[DFT-PBEsol] pyrite-type GeN₂, (001) biaxial strain, ε = +1.5% (remark: without LO-TO splitting): highest phonon wavenumber at q = 0 (without LO–TO splitting) = 975 cm⁻¹
[DFT (LDA)] r-boron nitride in R3m, (0001) biaxial strain, ε = -1% (remark: without LO-TO splitting): highest phonon wavenumber at q = 0 (without LO–TO splitting) = 1475 cm⁻¹ [experiment: unstrained BN (rhombohedral, ABC stacking, R3m): highest zone-centre phonon = 1366 cm⁻¹ (powder, Raman spectroscopy)]
[DFT-PBEsol] NiAu in P4/nmm, at 4 GPa (remark: without LO-TO splitting): highest phonon wavenumber at q = 0 (without LO–TO splitting) = 249 cm⁻¹
[PET-OMat-S (machine-learned potential)] Ga5N3P2 in R3m (remark: without LO-TO splitting): highest phonon wavenumber at q = 0 (without LO–TO splitting) = 612 cm⁻¹
[DFT-HSE06] BaAg₂SiSe₄ in I4̄2m, (001) biaxial strain, ε = +1.5% (remark: without LO-TO splitting): highest phonon wavenumber at q = 0 (without LO–TO splitting) = 413 cm⁻¹
[DFT-PBEsol] Ga₃Al₂P₄Sb in R3m (remark: without LO-TO splitting): highest phonon wavenumber at q = 0 (without LO–TO splitting) = 437 cm⁻¹
[DFT (LDA)] RaAlO₆I in P312 (remark: without LO-TO splitting): highest phonon wavenumber at q = 0 (without LO–TO splitting) = 707 cm⁻¹
[DFT-r2SCAN] Mo₃Rh₂Co in P6̄m2, under 4 GPa pressure (remark: without LO-TO splitting): highest phonon wavenumber at q = 0 (without LO–TO splitting) = 233 cm⁻¹
[MEAM (force field)] fct CoPt, -1.2% axial strain in the [110] direction (remark: without LO-TO splitting): highest phonon wavenumber at q = 0 (without LO–TO splitting) = 222 cm⁻¹
[HISS] Cu₃Sn in P6₃/mmc, (112̄0) biaxial strain, ε = +3% (remark: without LO-TO splitting): highest phonon wavenumber at q = 0 (without LO–TO splitting) = 198 cm⁻¹
[DFT-PBEsol] Ba₂Sr₂P₂O in I4/mmm (remark: without LO-TO splitting): highest phonon wavenumber at q = 0 (without LO–TO splitting) = 342 cm⁻¹
[DFT-PBEsol] ZrNi2Si2 in I4/mmm, at 10 GPa (remark: without LO-TO splitting): highest phonon wavenumber at q = 0 (without LO–TO splitting) = 546 cm⁻¹
[r²SCAN+rVV10] VInSbF₆ in P3 (remark: without LO-TO splitting): highest phonon wavenumber at q = 0 (without LO–TO splitting) = 459 cm⁻¹
[DFT-PBEsol] Ba₂Ag₂SeTeH₂ in P4mm (remark: without LO-TO splitting): highest phonon wavenumber at q = 0 (without LO–TO splitting) = 794 cm⁻¹
[vdW-DF-C09] NiSnF₆ in R3̄, -3% axial strain in the [0001] direction (remark: doubtful: it relaxed to a cell whose proportions differ from the given one's by over 8%; without LO-TO splitting): highest phonon wavenumber at q = 0 (without LO–TO splitting) = 541 cm⁻¹
[DFT-PBEsol] NaBr in P42/mnm (remark: without LO-TO splitting): highest phonon wavenumber at q = 0 (without LO–TO splitting) = 186 cm⁻¹ [experiment: NaBr (Fm-3m): highest zone-centre phonon = 135 cm⁻¹ (film, far-infrared transmission)]
[r²SCAN+rVV10] BaSrGe₄Sb₄ in P2/m (remark: without LO-TO splitting): highest phonon wavenumber at q = 0 (without LO–TO splitting) = 176 cm⁻¹
[DFT-r2SCAN] inverse Heusler Fe₂NiGa (remark: without LO-TO splitting): highest phonon wavenumber at q = 0 (without LO–TO splitting) = 274 cm⁻¹
[DFT-r2SCAN] SrPdP in I4₁md, -1% axial strain in the [100] direction (remark: without LO-TO splitting): highest phonon wavenumber at q = 0 (without LO–TO splitting) = 306 cm⁻¹
[BEEF-vdW] LiZrRhPb in F4̄3m (remark: without LO-TO splitting): highest phonon wavenumber at q = 0 (without LO–TO splitting) = 346 cm⁻¹
[DFT-PBEsol] ordered Ga₀.₄Al₀.₆As in I4̄m2 (remark: without LO-TO splitting): highest phonon wavenumber at q = 0 (without LO–TO splitting) = 385 cm⁻¹
[PET-OMat-S (machine-learned potential)] ordered Sn₀.₅Ge₀.₂₅Si₀.₂₅ in C2, +1.2% axial strain in the [100] direction (remark: without LO-TO splitting): highest phonon wavenumber at q = 0 (without LO–TO splitting) = 406 cm⁻¹
[MACE-MPA-0 (machine-learned potential)] MnGeAl in P4/nmm, at the lattice parameters of MnCoAl (remark: without LO-TO splitting): highest phonon wavenumber at q = 0 (without LO–TO splitting) = 447 cm⁻¹
[PET-OMAD-S (machine-learned potential)] Sc2PBi in P63/mmc, +1.5% biaxial strain in the (11-20) plane (remark: without LO-TO splitting): highest phonon wavenumber at q = 0 (without LO–TO splitting) = 338 cm⁻¹